Computed values

Calculations on MgHg3S2Se2 [R3m] with DFT-PBEsol yield a cell volume per atom of 26.4 Å^3/atom.
Calculations on chalcopyrite CuInS2 [I-42d] with DFT (LDA) yield a cell volume per atom of 20.3 Å^3/atom. In experiments on it, the volume is 21.20 Å³/atom (diffraction).
Calculations on Al3AgBa [I4mm] with DFT (r2SCAN) yield a cell volume per atom of 23.5 Å^3/atom.
With DFT-PBEsol, we obtain for rutile GeO2 [P42/mnm] (-2.25% biaxial strain in the (110) plane) a cell volume per atom of 9.1 Å^3/atom. Measurements on unstrained GeO2 (P42/mnm) find a volume of 9.23 Å³/atom (diffraction).
Calculations on Sc2SbSe [R-3m] with DFT-PBEsol yield a cell volume per atom of 22.0 Å^3/atom.
Calculations on TaTiRh4Al6 [I4/mmm] with DFT (r2SCAN) yield a cell volume per atom of 14.2 Å^3/atom.
Calculations on ZnAg2Ca3 [Cmmm] with DFT (r2SCAN) yield a cell volume per atom of 24.8 Å^3/atom.
With DFT (r2SCAN), we obtain for In2Al3As2Sb3 [R3m] a cell volume per atom of 29.0 Å^3/atom.